DFT results

When monoclinic In₂AgSbTe₂ (space group Cm, monoclinic) is calculated with HSE, the theoretical bandgap is 0.65 eV. We ran r²SCAN on monoclinic V₃InO₉ (space group C2/c, monoclinic) and found that its theoretical bandgap is 3.06 eV. When monoclinic In₁₅NiSe₁₆S₈ (space group Cm, monoclinic) is calculated with HSE, the theoretical bandgap is 1.25 eV. We ran HSE06+D3 on chalcopyrite ZnSiP2 (space group I-42d) and found that its theoretical bandgap is 1.91 eV. Experimentally, it has a band gap of 2.07 eV (experimental pseudodirect gap quoted from Landolt-Börnstein).